Benchmark for tetragonal SrCuO2

Lattice constant a. Calculations give 3.894 Å with GGA-PBEsol, 3.951 Å with GGA-PBE, 3.906 Å with r²SCAN and 3.852 Å with DFT-LDA. In the lab it is 3.926 Å (powder), 3.925 Å (synthesised at high pressure and temperature), 3.93 Å (tetragonal) and 3.928 Å.

Lattice constant c. Calculations give 3.449 Å with r²SCAN, 3.478 Å with GGA-PBE, 3.381 Å with DFT-LDA and 3.423 Å with GGA-PBEsol. In the lab it is 3.43 Å (tetragonal), 3.433 Å and 3.432 Å (powder).